First-principles data

compound	space group	system	experiment	theory	remark	result
NbTi3Si4	Pmmm, no. 47	+0.75% biaxial strain in the (100) plane	-	GGA-PBE	-	a 3.561 Å; b lattice parameter 4.438 Å; length of lattice vector c 7.639 Å; ρ 4.798 g/cm3; avg. NN distance rNN 2.603 Å; minimum first-shell coordination distance d_min of Si 2.586 Å
LuNbO4	P-4m2, no. 115	on the lattice of ScNbO4	-	GGA-PBE	doubtful	CBM effective mass 0.63 mₑ
rock-salt PbTe	Fm-3m	-	density = 8.2 g/cm³ (rock salt, 300 K), a = 6.46 Å (cubic, 298 K)	GGA-PBE	-	ρ 7.845 g/cm3; avg. NN distance rNN 3.285 Å; a 6.569 Å; average of the 6 shortest interatomic distances from the Te site 3.285 Å
Cs4MnNi3F12	R-3m, no. 166	-	-	rSCAN	-	calculated band-gap energy 2.26 eV
smithsonite (ZnCO3)	R-3c, no. 167	-	-	HSE06@PBE	-	calculated lowest direct bandgap 6.843 eV
Al2PAs	P3m1	-1.5% biaxial strain in the (11-20) plane	-	GGA-PBEsol	-	CBM effective mass 0.34 mₑ
KBiHf2O6	Amm2, no. 38	+0.75% biaxial strain in the (100) plane	-	GGA-PBE	-	calculated band-gap energy 3.61 eV
InAlSb2	F-43m	-	-	RPBE	-	average volume per atom 34.2 A^3/atom
ordered Sr0.25Ca0.75Si2	C222, no. 21	-3.6% uniaxial strain along [010], other dimensions held	-	PBE+SOC	-	mean density of states in a window of roughly ±0.4 eV centred on EF 0.285 states/eV per atom
GeMoCSn	R3m, no. 160	-	-	MACE-MPA-0 (machine-learned potential)	doubtful: it includes the strain energy of another functional's geometry	E_f 0.44 eV atom⁻¹
ordered InSbS1.5Te1.5	Cm, no. 8	on the lattice of Bi2Sb2S3Te3	-	GGA-PBE	doubtful: the gap is so narrow that the bands may be crossed or inverted	calculated lowest direct bandgap 0.170 eV
B31 MnP	-	-1.5% uniaxial strain along [010]	-	GGA-PBE	-	distance from P to its farthest first-shell neighbor 2.608 Å; mean transverse normal strain 0.318 %
Na2La2SbCl5	I4/mmm, no. 139	at 8 GPa	-	PBE+D3(BJ)	-	average volume per atom 26.6 A^3/atom
Au3InBi4	P-3m1, no. 164	-	-	PET-MAD-S 1.6 (machine-learned potential)	-	elastic constant C44 19.77 GPa
δ′-NbN	-	+1.6% uniaxial strain along [1-100]	unstrained NbN (NaCl type, Fm-3m): density = 8.4 g/cm³; unstrained NbN (δ', hexagonal, P63/mmc): a = 2.965, c = 5.535 Å	r²SCAN	-	a 2.956 Å; length of lattice vector c 5.835 Å; ρ 8.142 g/cm3; avg. NN distance rNN 2.235 Å; minimum first-shell coordination distance d_min of Nb 2.235 Å; distance from Nb to its farthest first-shell neighbor 2.243 Å
Cr2O3	R-3c, no. 167	-	volume = 9.64 Å³/atom (diffraction)	MACE-MPA-0 (machine-learned potential)	-	average volume per atom 10.3 A^3/atom
Hf3ZrS8	P2/m	-	-	PBE+D3(BJ)	-	average of the 6 shortest interatomic distances from the Zr site 2.553 Å
LaScO3	P3m1, no. 156	at 4 GPa	LaScO3 (Pnma) at ambient pressure: volume = 13.31 Å³/atom (diffraction)	SevenNet-l3i5+D3(BJ) (machine-learned potential)	-	average volume per atom 13.4 A^3/atom
Cu3PbO4	Cm	-	-	LDA+U	-	mean density of states in a window of roughly ±0.2 eV centred on EF 0.295 states/eV per atom
La2AuZn	P4/mmm	-	-	r²SCAN	-	mean density of states in a window of roughly ±0.2 eV centred on EF 0.782 states/eV per atom; Fermi-surface average of vF 3.793 10⁵ m/s
CoNiCuAl3	Cmcm, no. 63	-	-	PET-OMat-S (machine-learned potential)	-	average volume per atom 12.5 A^3/atom
HfZr2GeO8	I-4, no. 82	-	-	GGA-PBE	-	ρ 6.964 g/cm3; avg. NN distance rNN 1.955 Å; a 5.035 Å; length of lattice vector c 10.56 Å; average of the 4 shortest interatomic distances from the Ge site 1.798 Å
C2Ge5Si5	Pm	-	-	r²SCAN+rVV10	doubtful: it includes the strain energy of another functional's geometry	E_f 0.37 eV atom⁻¹
hexagonal MoP	-	at 2.5 GPa	MoP (P-6m2) at ambient pressure: volume = 14.35 Å³/atom (diffraction)	rSCAN	-	average volume per atom 14.2 A^3/atom